When HfNBr (Pmmn) at ambient pressure is measured, the volume is 21.12 Å³/atom (diffraction). Within optB88-vdW, HfNBr (space group Pmmn, #59) (at p = 2 GPa) is found to have an average volume per atom of 20.1 Å^3/atom.
ordered Mg0.25Hg0.5Zn0.25O (space group Pmmm, #47) (at p = 3 GPa) was studied in GGA-PBE, where its average volume per atom equals 12.6 Å^3/atom.
Experimentally, unstrained Ir (Fm-3m) has a volume of 14.15 Å³/atom (diffraction). Within PET-MAD-S 1.6 (machine-learned potential), hcp Ir (space group P63/mmc) (+1% biaxial strain in the (0001) plane) is found to have an average volume per atom of 14.5 Å^3/atom.
Within MACE-MPA-0 (machine-learned potential), Co3Ni5B4 (space group Amm2, #38) (at p = 6 GPa) is found to have an average volume per atom of 8.6 Å^3/atom.